Calculated properties

With PBEsol+U, we obtain for orthorhombic VRuNb2O8 [#71] (remark: doubtful: it includes the strain energy of another functional's geometry) an energy of mixing from RuNbO4 and VNbO4 in the Cmmm structure of -12.50 meV/atom. With GGA-PBE, we obtain for trigonal Ga2AsSb [#156] an energy of formation of -0.2 eV per atom. Calculations on a substitutional Mg dopant in face-centered cubic Ag (1 in 27) with DFT-LDA (remark: doubtful) yield a density of states within about 0.4 eV of the Fermi level of 0.295 states/eV per atom. Calculations on a Pd-on-Rh substitution in hexagonal RhCo3 [#187] (25% Pd) with GGA-PBE yield a density of states within about 0.4 eV of the Fermi level of 0.998 states/eV per atom, a spin polarisation near the Fermi level of -41.86 %, a net spin moment of the cell of 22.43 μB and a largest spin moment on one atom of 1.843 μB. With PET-MAD-S 1.6 (machine-learned potential), we obtain for a (11-20)-oriented surface of trigonal Zn2SeS [#156] (3.9 Å film) a surface energy of 0.4 J/m². With GGA-PBEsol, we obtain for a Mg-on-In substitution (site 2 of 3) in rhombohedral In3Al2As5 [#160] (1 in 12) a substitution energy of 0.0 eV. Calculations on a sheet of W2MoTe3SSe2 with HSE06@PBE (remark: doubtful) yield an ionization potential of 4.9 eV. Calculations on Hf3Se5S [P31m] with PBE+D3(BJ) yield an energy of formation of -1.4 eV per atom. Calculations on hexagonal HfMoN2 [#187] with GGA-PBE yield a lowest optical phonon at the zone centre (negative if imaginary) of 145.9 cm⁻¹. Calculations on orthorhombic W3Mo2 [#69] with PET-OMat-S (machine-learned potential) yield an energy of formation of 0.0 eV per atom. With GGA-PBEsol, we obtain for a (10-10) thin film of NaHg2 (about 14 Å thick, with Al for the outermost Hg) (remark: doubtful) a density of states within about 0.2 eV of the Fermi level of 0.445 states/eV per atom. With PET-MAD-S 1.6 (machine-learned potential), we obtain for rhombohedral Sn4C3Ge [#160] an energy of formation of 0.7 eV per atom. Calculations on a (11-20)-oriented surface of rhombohedral Si2GeSn [#160] (6.1 Å film, hydrogen-capped) with PET-OMAD-S (machine-learned potential) yield a surface energy relative to the bulk and H2 molecules of 0.166 J/m². With HSE06 hybrid DFT, we obtain for a (11-20)-oriented surface of rhombohedral ZrSiC2 [#160] (9.9 Å film) an ionization potential of 4.0 eV. With GGA-PBEsol, we obtain for Zn4HfSnO8 [F-43m] a volume of 12 Å³ per atom. Calculations on a (110)-oriented surface of tetragonal WMoSi4 [#123] (4.5 Å film) with optB88-vdW yield a work function of 4.7 eV. With PET-MAD-S 1.6 (machine-learned potential), we obtain for tetragonal NaAlGe [#129] an energy of formation of -0.3 eV per atom. Calculations on a Pb-on-In substitution in tetragonal In2PAs [#115] (6.25% Pb) with HSE06 hybrid DFT yield a net spin moment of the cell of 0.999 μB and a largest spin moment on one atom of 0.055 μB. With GGA-PBEsol, we obtain for a (10-10)-oriented surface of wurtzite GaSb [#186] (7.5 Å film) a theoretical smallest direct gap of 0.639 eV. Experiment gives GaSb (P63mc) a band gap of 0.84 eV (nanostructure, monochromated valence EELS onset). Calculations on a (010)-oriented surface of orthorhombic Ta2NbC3 [#71] (4.5 Å film) with r2SCAN meta-GGA yield a work function of 3.2 eV. Calculations on trigonal InGaSe2 [#164] with PBE0@PBE yield a theoretical band gap of 1.8 eV. Calculations on a neutral vacant O site (site 3 of 8) in rhombohedral VS2O8 [#146] (33-atom cell, from the pure elements) with r²SCAN+D3(BJ) (remark: doubtful: it includes the strain energy of another functional's geometry) yield a defect formation energy of 2.3 eV. Calculations on an O-on-N substitution (site 4 of 8) in monoclinic SnSi5N8 [#6] (4.17% O) with mBJ yield a net spin moment of the cell of 1 μB and a largest spin moment on one atom of 0.326 μB. With HSE06@PBE, we obtain for a nanosheet of orthorhombic PbO [#31] (2 layers) an ionization potential of 5.5 eV. With PET-OMat-S (machine-learned potential), we obtain for a nanosheet of Hf3SeS4Te (remark: doubtful: the cell and its end members may not have kept one structure) an energy of mixing from Hf3Se5Te and Hf3S5Te as such sheets of -0.507 meV/atom. With vdW-DF-cx, we obtain for a nanosheet of 2H-TaS2 (2 layers) a density of states within about 0.2 eV of the Fermi level of 0.758 states/eV per atom. Calculations on Al2AsSb [Cm] with HSE06 hybrid DFT yield a theoretical band gap of 1.1 eV. Calculations on BC8 C with rSCAN yield a theoretical band gap of 2.7 eV. In the lab, C (diamond, Fd-3m) shows a band gap of 5.5 eV. With GGA-PBE, we obtain for a (100)-oriented surface of orthorhombic NbW [#65] (8.1 Å film) a surface energy of 3.2 J/m². Calculations on orthorhombic InAl4P3As2 [#44] with GGA-PBEsol yield a volume of 22 Å³ per atom. With PBEsol+D3(BJ), we obtain for a Hg-on-Ga substitution in a sheet of GaSe (under -1% of biaxial strain in its plane, 5.56% Hg) (remark: doubtful: the moment doesn't fit the electron count, so bands are partly filled on this k-mesh) a net spin moment of the cell of 0.790 μB and a largest spin moment on one atom of 0.056 μB. Calculations on a (11-20) thin film of MgZnSe2 (about 8 Å thick ({110} on the underlying cubic axes), with Te for the outermost Se) with GGA-PBE yield an electron affinity of 3.5 eV.